According to SevenNet-l3i5 (machine-learned potential), B2 CoFe (Pm-3m) (at 10 GPa) has a cell volume per atom of 10.1 Å³ per atom. Experiment gives CoFe (Pm-3m) at ambient pressure a volume of 11.66 Å³/atom (diffraction).
At the DFT-PBE level, Ga₇P₂As₅ (R3m, No. 160) shows a cell volume per atom of 22.9 Å³ per atom.
At the rev-vdW-DF2 level, SnGe3Se2Te2 (Pm) (-0.5% biaxial strain in the (001) plane) shows a cell volume per atom of 26.8 Å³ per atom.
According to MACE-MPA-0 (machine-learned potential), Cs₂Ge₂Br₃I₃ (Pmmm, No. 47) (under 0.5 GPa pressure) has a cell volume per atom of 39.0 Å³ per atom.